Simulation summary

hafnium ditelluride in P-3m1, at 2 GPa by PBE+D3(BJ) → density of states within about 0.2 eV of the Fermi level 0.311 states/eV per atom, mean Fermi velocity 5.741 10⁵ m/s, Drude plasma energy (mean over directions) 3.382 eV, Drude plasma energy (in the basal plane) 3.817 eV, Drude plasma energy (along c) 2.275 eV, resistivity times mean free path, ρλ (mean over directions) 26.79 10⁻¹⁶ Ω m²
AuNiSn8 in C222 by DFT (PBEsol) → formation energy -0.1 eV/atom
orthorhombic perovskite barium plumbate, Imma input geometry by vdW-DF → energy relative to the Pm-3m structure -42.06 meV/atom
CuAu-I-type GaSb0.5As0.5 by optB88-vdW → lowest optical phonon at the zone centre (negative if imaginary) 73.00 cm⁻¹
ordered Ga0.2Al0.8P0.2As0.8 in R3m by r2SCAN meta-GGA → volume 22 Å³/atom
C2Cu3Ru3Sc2 in P4mm by PET-MAD-S 1.6 (machine-learned potential) (remark: without LO-TO splitting) → highest zone-center phonon 705 cm-1
IrAgCuIn in Pmmm, -2.25% biaxial strain in the (001) plane by DFT (PBEsol) (remark: doubtful) → mean in-plane stress, positive in tension -6.642 GPa
TaWMo2As4 in Pmm2 by PET-MAD-S 1.6 (machine-learned potential) → formation energy -0.2 eV/atom
ordered AlP0.5Sb0.5 in R3m by PET-MAD-S 1.6 (machine-learned potential) → volume 25 Å³/atom
cadmium thiogallate (CdGa2S4), +1.5% uniaxial strain parallel to [100] by HSE06@PBE → calculated band gap 3.1 eV [expt.: unstrained CdGa2S4 (I-4): band gap 3.44 eV]
CuAl2-type chromium diantimonide, ferromagnetic by AM05 → magnetic moment 0.6 μB/atom [expt.: CrSb2 (I4/mcm): saturation moment per atom 0.4 μB (saturation moment)]
LuAuSn in P63mc, at 1.5 GPa by DFT (PBEsol) → density of states at the Fermi level 0.148 states/eV per atom
Fe2PtRu in P4/mmm by DFT (PBEsol) (remark: not the ground state) → formation energy 0.1 eV/atom
Ge13Pb3 in P3m1, +1.5% shear, axes [1-100] and [0001] by MACE-MPA-0 (machine-learned potential) → energy relative to the unstrained cell 0.384 meV/atom, shear stress 0.309 GPa
MoCrAs4 in P2 by DFT-LDA → magnetic moment 0.0 μB/atom
PX-phase PTO, (110) in-plane biaxial strain of -1.5% by r2SCAN meta-GGA (remark: doubtful: it includes the strain energy of another functional's geometry) → energy relative to the unstrained cell -0.331 meV/atom